Computed values

| Crystal | Symmetry | Method | Volume [A^3/atom] | observed |
|---|---|---|---|---|
| BaSr5 | Cmmm | r2SCAN meta-GGA | 58.4 | - |
| trigonal As2Ge2Te5 | P-3m1 | r²SCAN+rVV10 | 27.3 | - |
| hexagonal Ba3Nb2O9Ra | P63/m | r²SCAN+rVV10 | 17.6 | - |
| LaYCF | R-3m | r2SCAN meta-GGA | 19.7 | - |
| NaCuP | P63/mmc | r²SCAN+rVV10 | 18.3 | - |
| KSrIr | P-3m1 | r²SCAN+rVV10 | 43.8 | - |
| rhombohedral CaGa3Li | R-3m | r2SCAN meta-GGA | 18.6 | - |
| tetragonal AgAlSe4Si | I-4 | r2SCAN meta-GGA | 25.5 | - |
| orthorhombic BeF4Li2 | Cmcm | r²SCAN+rVV10 | 13.1 | BeF4Li2 (R-3): volume = 10.82 Å³/atom (diffraction) |
| monoclinic Ga2Se5 | P21 | r²SCAN+D4 | 27.7 | - |
| matlockite-type FISr | - | r2SCAN meta-GGA | 27.7 | - |
| triclinic F14Hg7OSb2 | P1 | r2SCAN meta-GGA | 19.7 | - |
| trigonal Br2Pb | P321 | r2SCAN meta-GGA | 30.5 | Br2Pb (Pnma): volume = 30.32 Å³/atom (diffraction) |
| GdScIr2H4 | Amm2 | r2SCAN meta-GGA | 11.5 | - |
| hexagonal HgPbTb | P63mc | r2SCAN meta-GGA | 26.5 | - |
| LiBaInAs2 | P2/m | HSE06 hybrid DFT | 26.8 | - |
| Cs2RbAg3As2 | R-3m | r²SCAN+rVV10 | 31.6 | - |
| monoclinic O3SeTl2 | C2/m | r²SCAN+rVV10 | 19.6 | - |
| orthorhombic HgInMg | Pmma | r2SCAN meta-GGA | 23.1 | - |
| CsNa2BP2 | I4/mmm | rev-vdW-DF2 | 27.0 | - |
| BaCdOS | Pnma | r2SCAN meta-GGA | 24.4 | - |
| trigonal AsPbTl | P-3m1 | r2SCAN meta-GGA | 28.9 | - |
| Mg2CdP2 | P-3m1 | r2SCAN meta-GGA | 20.2 | - |
| orthorhombic SSeTh | Pnma | HSE06 hybrid DFT | 23.6 | - |
| CaAl2P2 | R-3m | r²SCAN+rVV10 | 21.2 | - |
| tetragonal AgS2Tb | P-421m | r2SCAN meta-GGA | 22.0 | - |
| monoclinic CsF4OV | P21/c | r²SCAN+rVV10 | 16.7 | CsF4OV (Pnma): volume = 17.43 Å³/atom (diffraction) |
| orthorhombic CaIn4Ni | Cmcm | r2SCAN meta-GGA | 22.4 | volume = 22.13 Å³/atom (diffraction) |
| tetragonal GeMo2Nb | P42/mmc | r2SCAN meta-GGA | 15.6 | - |
| monoclinic KS2Sb | C2/c | r2SCAN meta-GGA | 29.9 | - |
| tetragonal CaPb4Sn2Sr | P4/mmm | r2SCAN meta-GGA | 29.6 | - |
| tetradymite-type SSb2Te2 | - | r2SCAN meta-GGA | 31.2 | - |